DFT results

HSE06@PBE predicts that t-zirconium(IV) oxide (-2.25% strain applied along the [110] axis) has a calculated smallest direct gap of 6.109 eV. As measured, ZrO2 (tetragonal, P42/nmc) has a smallest direct gap of 5.87 eV (film, nanostructure, 5 nm layers in Al2O3 nanolaminate, Al2O3 absorption subtracted, optical transmission and reflection). mBJ gives monoclinic disodium carbonate (+3% [001] uniaxial strain, lateral dimensions fixed) a calculated smallest direct gap of 7.577 eV. RPBE predicts that tetragonal CaSrSn2O6 (space group No. 123) (at 12 GPa) has a calculated smallest direct gap of 2.421 eV. GW (G0W0@PBEsol) predicts that cubic BaZrO3 (space group Pm-3m) (+1.5% biaxial strain in the (001) plane) has a calculated smallest direct gap of 4.806 eV. As measured, unstrained BaZrO3 (cubic perovskite, Pm-3m) has a smallest direct gap of 5.3 eV (Gamma-Gamma). LAK gives monoclinic In3AlN4 (space group No. 6) a calculated smallest direct gap of 1.058 eV. DFT (LDA) gives orthorhombic HfSnO4 (space group No. 47) (in the HfTiO4 lattice) a calculated smallest direct gap of 2.470 eV. DFT (r2SCAN) gives monoclinic Sc5InN6 (space group No. 12) a calculated smallest direct gap of 0.911 eV. HSE06@PBE predicts that MgBr2 (space group R-3m) (on the lattice of MgCl2) has a calculated smallest direct gap of 6.022 eV. When unstrained MgBr2 (P-3m1) is measured, the band gap is 8.2 eV. HSE06@PBE gives rhombohedral H2ZrTeO6 (space group No. 148) a calculated smallest direct gap of 5.046 eV. HSE06@PBE gives rhombohedral Al2TeSe (space group No. 160) a calculated smallest direct gap of 2.015 eV. mBJ predicts that clinoenstatite (magnesium metasilicate) (space group No. 14) (under biaxial strain of -1.6% in the (010) plane) has a calculated smallest direct gap of 7.152 eV. As measured, unstrained MgSiO3 (enstatite, Pbca) has a band gap of 8.8 eV (300 K, normal-incidence specular reflectance). DFT (PBE) gives tetragonal lead zirconate titanate 50/50 (space group No. 107) (under biaxial strain of +2% in the (100) plane) a calculated smallest direct gap of 2.542 eV. HSE06@PBE predicts that Ga5AlP4As2 (space group P3m1) has a calculated smallest direct gap of 1.558 eV. HSE06@PBE gives BaPS3 (space group P21/c) a calculated smallest direct gap of 4.218 eV. In the lab, it shows a band gap of 4.3 eV (powder, 295 K, UV-vis diffuse reflectance). HSE06@PBE gives NaBiS2 (space group I41/amd) a calculated smallest direct gap of 1.301 eV. When NaBiS2 (alloy, Fm-3m) is measured, the band gap is 1.4 eV (nanostructure, optical absorption). HSE06@PBE gives Li4ZrS3O (space group Cmc21) (+0.8% uniaxial strain along [100]) a calculated smallest direct gap of 3.845 eV. DFT (LDA) predicts that orthorhombic MgZnO2 (space group No. 26) (-1.6% strain applied along the [100] axis) has a calculated smallest direct gap of 2.028 eV. When MgZnO2 (alloy, P63mc) is measured, the band gap is 4.5 eV (film). GW (G0W0@PBE) predicts that NaMgSb (space group P4/nmm) has a calculated smallest direct gap of 1.862 eV. DFT (PBEsol) predicts that orthorhombic lead monosulfide (space group No. 63) has a calculated smallest direct gap of 1.002 eV. Experiment gives PbS (rocksalt, Fm-3m) a smallest direct gap of 0.41 eV (300 K). HSE06@PBE gives orthorhombic NaHZnSiO4 (space group No. 19) (+2.25% biaxial strain in (100), no Poisson relaxation) a calculated smallest direct gap of 5.302 eV. LAK predicts that monoclinic Al4PAs2Sb (space group No. 6) has a calculated smallest direct gap of 1.424 eV. HSE06@PBE predicts that MgSn5O6 (space group P4mm) (+1.6% biaxial strain in the (001) plane) has a calculated smallest direct gap of 2.079 eV. PBE0 predicts that tetragonal niobium oxide trichloride (space group No. 136) (under biaxial strain of -3.6% in the (001) plane) has a calculated smallest direct gap of 4.467 eV. HSE06@PBE gives orthorhombic WMoO6 (space group No. 74) (+3% biaxial strain in (001), no Poisson relaxation) a calculated smallest direct gap of 1.729 eV. DFT (PBEsol) predicts that tetragonal LuTlTe2 (space group No. 140) has a calculated smallest direct gap of 0.913 eV. WC predicts that RuAl2 (space group Fddd) (remark: doubtful: the gap is so narrow that the bands may be crossed or inverted) has a calculated smallest direct gap of 1.186 eV. rev-vdW-DF2 predicts that rhombohedral bismuth oxytelluride (space group No. 160) (at 6 GPa) has a calculated smallest direct gap of 0.472 eV. DFT (PBE) predicts that trigonal Sn2S3Se (space group No. 156) has a calculated smallest direct gap of 1.062 eV. r2SCAN+rVV10 gives brannerite-type CdV2O6 (space group C2/m) (+3% biaxial strain in the (010) plane) a calculated smallest direct gap of 2.695 eV. PBE+D3(BJ) predicts that 2H-carborundum (under biaxial strain of +1.5% in the (0001) plane) has a calculated smallest direct gap of 3.834 eV. Experimentally, unstrained SiC (3C, F-43m) has a smallest direct gap of 6.0 eV (298 K). DFT (r2SCAN) predicts that cubic K2CuSbCl6 (space group No. 225) has a calculated smallest direct gap of 1.937 eV. DFT (LDA) predicts that cubic perovskite potassium germanium triiodide has a calculated smallest direct gap of 0.402 eV.